manganese mononitride (No. 225)
functional: DFT-PBEsol
remark: not the ground state
density of states within about 0.2 eV of the Fermi energy: 0.602 states/eV per atom
mean Fermi speed: 5.082 10⁵ m/s
spin polarization ratio near the Fermi energy: -19.73 %
isotropic shear modulus μ (Hill approximation): 158.7 GPa
elastic stiffness coefficient c44: 143.1 GPa
highest spin moment of any atom: 2.513 μ_B
lab value: MnN (theta-MnN, tetragonally distorted NaCl type, I4/mmm): ordered moment 3.3 μB (for Mn, 300 K, neutron powder diffraction)

NaBiO2 (C2/c), +0.75% uniaxial strain along [001]
functional: DFT-PBE
longest Bi bond length in the first coordination shell: 2.399 Å
mean transverse strain ε_trans: -0.236 %

HfNbO4 (No. 115)
functional: DFT-r2SCAN
remark: doubtful: it includes the strain energy of another functional's geometry
enthalpy of formation: -3.16 eV/atom

MnNi2 (I4/mmm)
functional: DFT-PBE
volumetric mass density: 8.090 g/cm3
average distance from each atom to its closest neighbor: 2.510 Å
unit-cell edge length a: 2.638 Å
length of lattice vector c: 10.16 Å
⟨dNN⟩ (Mn site, 10-fold coordination): 2.551 Å

Ru7Ni3 (No. 38)
functional: PET-OMat-S (machine-learned potential)
V/N: 13.0 Å³/atom

YLuAl2O6 (No. 164), -2.4% biaxial strain in the (0001) plane
functional: DFT-PBEsol
unit-cell edge length a: 3.316 Å
length of lattice vector c: 11.66 Å
volumetric mass density: 6.187 g/cm3
average distance from each atom to its closest neighbor: 1.926 Å
shortest Lu–neighbor distance in the first coordination shell: 2.178 Å
longest Lu bond length in the first coordination shell: 2.178 Å

ordered Hf0.25Zr0.75C (No. 221), +2.4% biaxial strain in the (110) plane
functional: PET-OMat-S (machine-learned potential)
strain energy: 21.48 meV/atom
average in-plane normal stress (+ tensile, − compressive): 10.64 GPa

A-type Y2O3 (P-3m1), +1% biaxial strain in the (10-10) plane
functional: CHGNet 0.3.0 (machine-learned potential)
lowest zone-center optical phonon frequency (negative if imaginary): 114.1 cm⁻¹

CrMnO4 (P21/m)
functional: PBE+U
highest spin moment of any atom: 3.114 μ_B

Mg3ZnSe4 (P4/mmm)
functional: DFT (LDA)
volumetric mass density: 4.906 g/cm3
average distance from each atom to its closest neighbor: 2.649 Å
unit-cell edge length a: 3.788 Å
length of lattice vector c: 10.72 Å
⟨dNN⟩ (Se site, 6-fold coordination): 2.679 Å

AgSn2 (No. 139)
functional: DFT-PBEsol
V/N: 22.7 Å³/atom

VFeNiSi (No. 119)
functional: PW91
remark: doubtful: it includes the strain energy of another functional's geometry
enthalpy of formation: -0.36 eV/atom

Mg3Hg5S7Se (P3m1)
functional: DFT-PBEsol
V/N: 24.8 Å³/atom

Er4Gd2Zn2Si7 (No. 12)
functional: PBE+U
V/N: 20.1 Å³/atom

wurtzite aluminum arsenide
functional: PBE+D3(BJ)
remark: without LO-TO splitting
top zone-centre optical mode: 364 cm⁻¹
lab value: AlAs (zinc blende, F-43m): highest zone-centre phonon 363 cm⁻¹ (Raman)

LiCaN (No. 62), -2% biaxial strain in the (001) plane
functional: DFT-PBEsol
V/N: 13.6 Å³/atom

ordered Ta0.5Nb0.5P (No. 25)
functional: DFT-PBEsol
density of states within about 0.4 eV of the Fermi energy: 0.235 states/eV per atom

CsTlTiBr6 (No. 156)
functional: PET-MAD-S 1.6 (machine-learned potential)
bulk elastic modulus: 11 GPa

Ga2B3N4As (Imm2)
functional: DFT-PBEsol
remark: doubtful
hole effective mass (harmonic mean over directions): 0.315 m_0

TiTaAl6 (No. 65)
functional: DFT-PBE
remark: doubtful: it includes the strain energy of another functional's geometry
enthalpy of formation: -0.37 eV/atom

SiO2 (Ima2), +0.5% biaxial strain in the (001) plane
functional: revPBE+D3
remark: doubtful: it relaxed to a cell whose proportions differ from the given one's by over 8%
V/N: 16.9 Å³/atom
lab value: unstrained SiO2 (P3221): volume 12.56 Å³/atom (diffraction)

ScInBi2O6 (No. 146), +4.5% shear strain between [0001] and [11-20]
functional: DFT (LDA)
hole effective mass (harmonic mean over directions): 3.296 m_0

KLiCrCl6 (No. 216)
functional: SevenNet-l3i5 (machine-learned potential)
lowest zone-center optical phonon frequency (negative if imaginary): -193.4 cm⁻¹

FeCoO4, 2D slab, +3% biaxial strain in its plane
functional: DFT-PBEsol
remark: doubtful
shortest O–neighbor distance in the first coordination shell: 1.860 Å

nickel monosilicide (No. 59)
functional: DFT-r2SCAN
V/N: 11.3 Å³/atom
lab value: NiSi (Pnma): volume 12.15 Å³/atom (diffraction)

Zr4SiC (Imma)
functional: DFT-PBEsol
volumetric mass density: 5.760 g/cm3
average distance from each atom to its closest neighbor: 2.340 Å
unit-cell edge length a: 6.751 Å
unit-cell parameter b: 7.008 Å
length of lattice vector c: 9.873 Å
avg. 1NN shell distance (Zr site): 2.305 Å

ZrReB4 (No. 187)
functional: DFT-PBE
remark: doubtful: it includes the strain energy of another functional's geometry
enthalpy of formation: -0.35 eV/atom

titanium sesquioxide (No. 166), at 3 GPa
functional: WC
computed E_gap: 0.49 eV
lab value: Ti2O3 (corundum, R-3c) at ambient pressure: band gap 0.2 eV (optical conductivity)

YTiCo11 (No. 44)
functional: DFT-PBE
net magnetization: 1.15 μ_B/atom
lab value: YTiCo11 (alloy, I4/mmm): saturation moment per atom 1.092 μB (low-temperature magnetisation)

Ga3AlAs4 (P-4m2)
functional: DFT-PBEsol
remark: doubtful
computed E_gap: 0.73 eV
lab value: Ga0.75Al0.25As (alloy, F-43m): band gap 1.81 eV (film, 300 K, direct, reflectivity)

titanium(IV) sulfide (No. 164), +2.4% uniaxial strain along [1-100], other dimensions held
functional: PBE+D3(BJ)
average distance from each atom to its closest neighbor: 2.413 Å
shortest S–neighbor distance in the first coordination shell: 2.413 Å
longest S bond length in the first coordination shell: 2.431 Å

V2Ni21B6 (Fm-3m)
functional: DFT-PBE
V/N: 9.8 Å³/atom